Computed values

## In2TeSe (space group Cm)
rev-vdW-DF2 results
remark: doubtful: the gap is so narrow that the bands may be crossed or inverted
calculated band gap Eg: 0.1 eV

## indium sulfide (InS), 2D sheet, uniaxial ΔL/L0 = +0.8% along the in-plane direction orthogonal to a shortest lattice vector
HSE06+D3(BJ)-ATM results
calculated band gap Eg: 2.8 eV

## Mo4Se7S, 2D sheet, +1% in-plane biaxial strain
HSE06@PBE results
calculated band gap Eg: 2.0 eV

## Ge2ScGaS5 (space group P3m1)
LDA results
remark: doubtful: the gap is so narrow that the bands may be crossed or inverted
calculated band gap Eg: 0.0 eV

## scandium bismuth aluminum oxide (ScBiAl2O6) (space group R3, #146), +1.6% [0001] uniaxial strain
PBE0 results
remark: doubtful: the step to a band edge, which was taken from another method's bands, may not hold here
calculated band gap Eg: 5.0 eV

## Al2PSb (space group P3m1, #156), -0.5% [11-20] uniaxial strain
PBEsol results
calculated band gap Eg: 0.3 eV

## tungsten molybdenum sulfide (WMoS4) (space group P-6m2, #187), +1.5% equibiaxial strain in (0001)
HSE06@PBE results
calculated band gap Eg: 1.3 eV
lab value: unstrained WMoS4 (alloy, P63/mmc): band gap 1.4 eV (photoluminescence at ambient conditions)

## Ge2SeS (space group P4/mmm)
r2SCAN+rVV10 results
calculated band gap Eg: 0.0 eV
lab value: Ge2SeS (alloy, Pnma): band gap 1.38 eV (polarised absorption and photoreflectance)

## Hf2Zr2VN5 (space group R-3m)
WC results
calculated band gap Eg: 0.0 eV

## aluminum chloride (AlCl3) (space group R-3c, #167)
HSE06 results
calculated band gap Eg: 4.4 eV

## VOF3 (space group Pnc2), +1.5% biaxial strain in the (100) plane
HSE06 results
calculated band gap Eg: 3.5 eV

## ZnPbO2 (space group P4mm), +0.8% uniaxial strain along [110]
LDA results
calculated band gap Eg: 1.6 eV

## manganese gold silicide (Mn2AuSi) (space group P4/mmm, #123)
r2SCAN results
calculated band gap Eg: 0.0 eV

## intermetallic TlIn2 (space group P6/mmm, #191)
vdW-DF-cx results
calculated band gap Eg: 0.0 eV

## MnSeO4 (space group Cmcm, #63), in the ferromagnetic phase
RPBE+U results
calculated band gap Eg: 1.8 eV

## TiSiC2 (space group P63mc, #186), +2% equibiaxial strain in (0001)
WC results
calculated band gap Eg: 1.0 eV

## cobalt nickel silicide (CoNi3Si8) (space group Pm-3m, #221), -1.5% equibiaxial strain in (001)
PBEsol results
calculated band gap Eg: 0.0 eV

## CoNiGe2 (space group Pmn21), +6.75% shear strain between [001] and [010]
PBEsol results
calculated band gap Eg: 0.0 eV

## tungsten molybdenum oxide (WMoO6) (space group Pmm2, #25)
LDA results
remark: doubtful: the gap is so narrow that the bands may be crossed or inverted
calculated band gap Eg: 0.0 eV

## rubidium bismuth arsenide (Rb6BiAs) (space group P4/mmm, #123)
HSE03 results
calculated band gap Eg: 0.4 eV

## C40 CrSi2
PW91 results
calculated band gap Eg: 0.4 eV
lab value: band gap 0.35 eV (C40, thermal gap, resistivity and Hall effect)

## ε-Ag3Sn (space group Pmmn, #59), +1.5% [100] uniaxial strain
PBE results
calculated band gap Eg: 0.0 eV
lab value: unstrained Ag3Sn (Pmmn): band gap 0 eV (a metal, no gap)

## GeBi2Sb2S7 (space group P-3m1, #164)
LDA results
remark: doubtful: the gap is so narrow that the bands may be crossed or inverted
calculated band gap Eg: 0.1 eV

## Sn5S7Se3 (space group P3m1, #156), ordering with P3m1 symmetry, 20% of pairs unlike
PBE results
calculated band gap Eg: 0.8 eV
lab value: SnS1.4Se0.6 (alloy, P-3m1): band gap 1.65 eV (300 K, optical absorption)